DFT results

formula	space group	case	theory	remark	calculated band gap Eg [eV]	experimental value
SrNiGa3	I4mm	(100) surface, 10.7 Å film	HSE12s	-	0.00	-
Ag₂NaS₆Tl₃	C2/m	-	HSE06	doubtful	0.73	-
stishovite (SiO2)	P42/mnm	(101) surface, 9.0 Å film	r²SCAN+D3(BJ)	-	4.94	bulk SiO2 (P42/mnm): optical gap 8.75 eV (single crystal, 290 K, optical absorption threshold)
Ca4HfPtO8	P2/m	-	DSH	-	4.38	-
VFeP	Pnma	-	HSE03	-	0.00	-
In2Al3P4Sb	R3m	(11-20) surface, 8.2 Å film	LAK	-	1.47	-
(110)-oriented Au₅Cu₄Ge surface	P4/mmm	8.8 Å thick layer	HSE06	-	0.00	-
(101)-oriented ordered Ta₀.₅Nb₀.₅C surface	I4₁/amd	8.0 Å thick layer	PBEsol	-	0.00	-
Pd₂V	-	(100) thin film, with a thickness of about 12 Å	HSE06	-	0.00	-
(101̄1)-oriented Ba₂Sr₇ surface	P3̄m1	10.5 Å thick layer	r²SCAN	-	0.00	-
(010)-oriented BeBr₃Cs surface	Cmc2₁	7.1 Å thick layer	N12-SX	-	5.68	-
(112̄0)-oriented AlVW surface	P3m1	4.3 Å thick layer	vdW-DF-C09	-	0.00	-
(112̄0)-oriented AsCNbTi surface	P3̄m1	8.1 Å thick layer	PBEsol	-	0.00	-
(001)-oriented Bi₃Se₂Te₂ surface	C2/m	14.8 Å thick layer	HSE06	-	0.00	-
LiCu4Zn4	I4/mmm	-	r²SCAN+SOC	-	0.00	-
(110)-oriented Pt₃Sb₂ surface	Ibam	22.3 Å thick layer	HSE06	-	0.00	-